{"formula": "Ta₅Mo", "sg": "No. 65", "xc": "HSE06", "cell volume per atom [Å³ per atom]": 18}
{"formula": "BAs", "sg": "No. 225", "measured": "BAs (F-43m): volume 13.63 Å³/atom (diffraction)", "xc": "GFN1-xTB (tight binding)", "cell volume per atom [Å³ per atom]": 11}
{"formula": "Nb₂TaMo₃", "sg": "No. 99", "xc": "HSEsol", "cell volume per atom [Å³ per atom]": 16}
{"formula": "YZrCo3Al", "sg": "R3m", "xc": "PET-OMat-S (machine-learned potential)", "cell volume per atom [Å³ per atom]": 15}
{"formula": "ZnSnO3", "sg": "Amm2", "xc": "HSE06", "cell volume per atom [Å³ per atom]": 17}
{"formula": "V₃N₂", "sg": "No. 167", "xc": "PBEsol", "cell volume per atom [Å³ per atom]": 10}
{"formula": "YPtAuAg", "sg": "F222", "xc": "SG4", "cell volume per atom [Å³ per atom]": 18}
{"formula": "ordered In₀.₅Al₁.₅NAs", "sg": "No. 156", "xc": "r2SCAN-L", "cell volume per atom [Å³ per atom]": 17}
{"formula": "PbHfO₃", "sg": "No. 46", "measured": "PbHfO3 (Pbam): volume 14.12 Å³/atom (diffraction)", "xc": "r2SCAN", "cell volume per atom [Å³ per atom]": 15}
{"formula": "rock-salt SnTe", "sg": "No. 225", "case": "under biaxial strain of -1% in the (111) plane", "measured": "unstrained SnTe (Fm-3m): volume 31.11 Å³/atom (diffraction)", "xc": "PBEsol+SOC", "cell volume per atom [Å³ per atom]": 31}
{"formula": "AgAsO₂", "sg": "No. 11", "xc": "r2SCAN", "remark": "doubtful: it relaxed to a cell whose proportions differ from the given one's by over 8%", "cell volume per atom [Å³ per atom]": 15}
{"formula": "ordered AlP₀.₅Sb₀.₅", "sg": "No. 12", "xc": "r2SCAN", "cell volume per atom [Å³ per atom]": 20}
{"formula": "Mg₂Sb₂Se₃SI₂", "sg": "No. 8", "xc": "PBEsol", "cell volume per atom [Å³ per atom]": 26}
{"formula": "HgZn3S4", "sg": "Cm", "case": "at 0.5 GPa", "xc": "LDA", "cell volume per atom [Å³ per atom]": 20}
{"formula": "TiRuAl₂", "sg": "No. 216", "case": "8 GPa", "xc": "r2SCAN", "cell volume per atom [Å³ per atom]": 14}
{"formula": "PtS₂", "sg": "No. 186", "case": "under biaxial strain of +1.6% in the (0001) plane", "measured": "unstrained PtS2 (P-3m1): volume 18.26 Å³/atom (diffraction)", "xc": "PET-OMAD-S+D3(BJ) (machine-learned potential)", "remark": "doubtful: it relaxed to a cell whose proportions differ from the given one's by over 8%", "cell volume per atom [Å³ per atom]": 18}
{"formula": "ZrRu₂Si", "sg": "No. 225", "case": "6 GPa", "xc": "PBEsol", "cell volume per atom [Å³ per atom]": 14}
{"formula": "wurtzite AlSb", "case": "under biaxial strain of +0.75% in the (0001) plane", "measured": "unstrained AlSb (F-43m): volume 28.86 Å³/atom (diffraction)", "xc": "PET-OMAD-S (machine-learned potential)", "cell volume per atom [Å³ per atom]": 29}
{"formula": "Au₃SbSe₄", "sg": "No. 121", "xc": "HISS", "cell volume per atom [Å³ per atom]": 27}
{"formula": "NbO", "sg": "No. 221", "case": "under biaxial strain of +3% in the (110) plane", "measured": "unstrained NbO (Pm-3m): volume 12.44 Å³/atom (diffraction)", "xc": "HSEsol+SOC", "cell volume per atom [Å³ per atom]": 13}
{"formula": "D022 NbNi₃", "measured": "volume 12.14 Å³/atom (diffraction)", "xc": "PBEsol", "cell volume per atom [Å³ per atom]": 12}
{"formula": "Zr₃As₄", "sg": "No. 220", "xc": "mBEEF", "cell volume per atom [Å³ per atom]": 19}
{"formula": "KRbNaInF₆", "sg": "No. 216", "xc": "PBEsol+D3(BJ)-ATM", "cell volume per atom [Å³ per atom]": 16}
{"formula": "NaTlS", "sg": "No. 156", "xc": "LDA", "cell volume per atom [Å³ per atom]": 25}